GGA-PBEsol run on vacancy-ordered double perovskite Cl₆Cs₂Sn (remark: without LO-TO splitting) finished: highest-frequency Γ mode without LO–TO splitting = 292 cm⁻¹; vs expt.: highest zone-centre phonon = 308 cm⁻¹ (vacancy-ordered double perovskite, powder, Raman spectroscopy)